* CuPtTe (P-3m1): r2SCAN+D4 calculated band gap 0.00 eV
* wolframite indium tantalate (P2/c): hybrid DFT (HSE06) calculated band gap 5.32 eV
* In4Se5S (Imm2): r2SCAN+rVV10 calculated band gap 0.43 eV
* Zn2GaO3F (P41): hybrid DFT (HSE06) calculated band gap 3.58 eV
* zircon-type scandium vanadate (I41/amd): hybrid DFT (HSE06) calculated band gap 4.25 eV [measured: optical gap = 3.49 eV (77 K, lowest band of the luminescence excitation spectrum)]
* AgAl3P2S2 (Pmc21): hybrid DFT (HSE06) calculated band gap 2.99 eV
* Ta18W12TlIn5 (Pmmn): DFT (r2SCAN) calculated band gap 0.00 eV
* Dy3CdO2(BH4)2Br4F (P3): hybrid DFT (HSE06) (remark: 4f levels left out) calculated band gap 4.68 eV
* Sm3Sc(HO2)(SeO4)4(OH)3·4H2O (P1): hybrid DFT (HSE06) (remark: 4f levels left out) calculated band gap 4.57 eV
* V3Si5As (C2): hybrid DFT (HSE06) calculated band gap 0.00 eV
* Na3NbSe4 (Fdd2): hybrid DFT (HSE06) calculated band gap 2.54 eV
* Pd2Pt4Au3 (Immm): DFT (r2SCAN) calculated band gap 0.00 eV
* Sn4Se3S5 (R3m): r2SCAN+rVV10 calculated band gap 0.88 eV [measured: SnS1.25Se0.75 (alloy, P-3m1): optical gap = 1.71 eV (300 K, piezoreflectance)]
* InPO3 (P21): hybrid DFT (HSE06) calculated band gap 3.14 eV
* Nd6CO7 (P312): hybrid DFT (HSE06) (remark: 4f levels left out) calculated band gap 1.15 eV
* YSiTe3 (R-3): G0W0 with spin-orbit coupling calculated band gap 1.87 eV
* Pb2InTe2I (Cmcm): hybrid DFT (HSE06) (remark: without spin-orbit coupling) calculated band gap 0.45 eV
* B2AsP (P3m1): hybrid DFT (HSE06) calculated band gap 1.70 eV
* CaPb2O2Br2 (Pnma): r2SCAN+rVV10 calculated band gap 3.12 eV
* Ag20Bi3PdF32 (I-42m): hybrid DFT (HSE06) calculated band gap 1.18 eV
* Cu2MgRe2Cl12 (P2): hybrid DFT (HSE06) calculated band gap 1.18 eV
* MnGa3Nb11MoO36 (P1): DFT (r2SCAN) calculated band gap 1.38 eV
* AuZnAl (F-43m): DFT (r2SCAN) calculated band gap 0.00 eV
* Zr9Au4C6 (I4/mmm): DFT (r2SCAN) calculated band gap 0.00 eV
* LiMn6Si6 (P6/mmm): DFT (r2SCAN) calculated band gap 0.00 eV
* CuScS2 (C2/m): DD-r2SCANH with spin-orbit coupling calculated band gap 1.91 eV [measured: CuScS2 (P3m1): band gap = 1.8 eV (optical absorption)]
* Lu15Ti7WO39(OH) (P1): r2SCANh calculated band gap 3.70 eV
* Ba11Bi4Te5 (Cc): hybrid DFT (HSE06) calculated band gap 1.59 eV
* B3 beryllium selenide: hybrid DFT (HSE06) calculated band gap 3.47 eV [measured: band gap = 4.3 eV (adamantine, 300 K)]
* MgSc8(SH)6Se2S8 (C2): hybrid DFT (HSE06) calculated band gap 2.50 eV
* SrMoN2 (P63/mmc): hybrid DFT (HSE06) calculated band gap 0.18 eV
* CuPSe2 (P21/c): hybrid DFT (HSE06) calculated band gap 1.04 eV